| formula | symmetry | system | method | remark | result | expt. |
|---|---|---|---|---|---|---|
| BaIr2BAs | I4mm | +3.6% shear strain between [110] and [001] | hybrid DFT (HSE06) | - | density of states within about 0.2 eV of the Fermi energy 0.213 states/eV per atom | - |
| Hg$_4$N$_{12}$OP$_6$ | #217 | - | BEEF-vdW | - | V/N 13.4 A^3/atom | - |
| Co$_7$CuNi$_2$ | #156 | P = 12 GPa | DFT (r2SCAN) | - | density of states within about 0.2 eV of the Fermi energy 0.632 states/eV per atom; DOS spin polarization near E$_F$ -60.34 %; maximum local spin moment 1.812 μ_B | - |
| Co$_2$IrPd$_2$ | #85 | - | DFT (r2SCAN) | - | density 12.98 g/cm³; mean NN distance 2.570 Å; lattice parameter along the a axis 5.994 Å; lattice parameter c 7.447 Å; ⟨d$_{NN}$⟩ (Pd site, 12-fold coordination) 2.717 Å | - |
| chalcopyrite CuGaS$_2$ | #122 | (110) in-plane biaxial strain of -2.4% | hybrid DFT (HSE06) | - | V/N 18.3 A^3/atom | unstrained CuGaS2 (I-42d): volume 18.72 Å³/atom (diffraction) |
| Fe$_3$NiO$_6$ | #65 | -4.5% strain applied along the [001] axis | MS0 | - | density of states within about 0.2 eV of the Fermi energy 0.188 states/eV per atom; DOS spin polarization near E$_F$ -30.50 %; maximum local spin moment 3.992 μ_B | - |
| NbSe$_{12}$Sn$_2$Ta$_3$ | #1 | - | DFT (r2SCAN) | doubtful: the gap is so narrow that the bands may be inverted | average electron effective mass 0.44 m₀ | - |
| CaOSe$_2$Si | #19 | - | DFT (r2SCAN) | - | V/N 22.1 A^3/atom | - |
| SSb$_2$Te$_2$ | #10 | -1% strain applied along the [010] axis | r2SCAN+rVV10 | - | calculated VBM–CBM gap 0.25 eV | - |
| GeBi2Te4 | R3m | R3m order with 20% unlike pairs | hybrid DFT (HSE06) | doubtful: it includes the strain energy of another functional's geometry | relative energy taking the R$\bar{3}$m atomic ordering with 40% unlike-species pairs as zero 14.89 meV atom⁻¹ | - |
| Ag$_2$FeS$_4$Sn | #42 | - | rSCAN | - | maximum local spin moment 3.283 μ_B | - |
| B$_3$N$_4$Sb | #8 | lattice fixed to that of AlB$_3$N$_4$ | rev-vdW-DF2 | - | mean NN distance 1.509 Å; ⟨d$_{NN}$⟩ (Sb site, 4-fold coordination) 2.127 Å | - |